Simulation summary

SOGGA run on ordered La4Ge2.5Sn0.5 in I-4, #82, Si on the Ge site (site 1 of 2), site fraction 1/10 finished: electronic density of states near the Fermi level (within about 0.4 eV) = 0.615 states/eV per atom
hybrid DFT (HSE06) run on Ag2CrO2, (10-10) thin film, ca. 10 Å thick, outermost silver exchanged for sodium finished: net magnetic moment μ = 0.57 μB per atom
DFT-PBEsol run on Mo2CoNi in I4/mmm, #139, neutral Mo vacancy, 32-site supercell, all Δμ = 0 relative to the elemental phases finished: defect formation energy = 2.26 eV
BEEF-vdW run on Fe2B in I4/mcm finished: electronic density of states near the Fermi level (within about 0.4 eV) = 0.736 states/eV per atom, DOS spin polarization near E_F = -24.64 %, maximum atom-resolved spin moment = 2.022 μB [expt.: ordered moment = 1.9 μB (tetragonal CuAl2-type, for Fe)]
rev-vdW-DF2 run on PtAgCu3 in I4mm, #107 finished: electronic density of states near the Fermi level (within about 0.4 eV) = 0.379 states/eV per atom
TASK run on SnSO in Imma finished: calculated band gap E_g = 2.06 eV
DFT (r2SCAN) run on Co2ZnGe in P4/mmm, #123, Pd on the Co site, site fraction 1/16 finished: lattice constant a = 2.862 Å, c lattice constant = 5.783 Å, average distance from the dopant site to its 14 nearest neighbors = 2.694 Å, per-atom volume change ΔV/V_0 = 3.172 %
PET-MAD-S 1.6 (machine-learned potential) run on Ba2AuTe2F2 in P-4m2, #115, I on the Te site, site fraction 1/8 finished: ΔE_sub = -1.48 eV
hybrid DFT (HSE06) run on RbLiMoO4 in Cc, #9, Pd on the Li site, site fraction 1/4 finished: calculated occupied-unoccupied gap = 2.845 eV, net magnetic moment of the simulation cell (spin only) = 1 μB, maximum atom-resolved spin moment = 0.686 μB
DFT-PBEsol run on YIr3B2 in P6/mmm, #191, S on the B site, site fraction 1/12 finished: ΔE_sub = 1.19 eV
N12 run on Mg2C in Fm-3m, #225, Co on the Mg site, site fraction 1/32 (remark: doubtful: the moment doesn't fit the electron count, so bands are partly filled on this k-mesh) finished: net magnetic moment of the simulation cell (spin only) = 2.844 μB, maximum atom-resolved spin moment = 1.772 μB
BEEF-vdW run on NiCu15 in P-6m2, #187 finished: electronic density of states near the Fermi level (within about 0.4 eV) = 0.350 states/eV per atom